compound & space group & system & theory & remark & result & experiment \\
\hline
GaBAs2 & P-4m2, #115 & - & DFT (PBEsol) & - & formation energy 0.0 eV/atom & - \\
cubic BAs & F-43m & -3% biaxial strain in the (001) plane & GW (G0W0 from PBE) & - & computed smallest direct gap 3.909 eV & unstrained BAs (zinc blende, F-43m): smallest direct gap 4.12 eV (300 K, spectroscopic ellipsometry) \\
rock-salt KCl & Fm-3m & - & DFT (LDA) & without LO-TO splitting & highest phonon wavenumber at q = 0 (without LO–TO splitting) 165 cm⁻¹ & highest zone-centre phonon 145.4 cm⁻¹ \\
Al (aluminum) & Fm-3m, #225 & - & rSCAN & - & volume 16 Å3/atom & volume 16.41 Å³/atom (diffraction) \\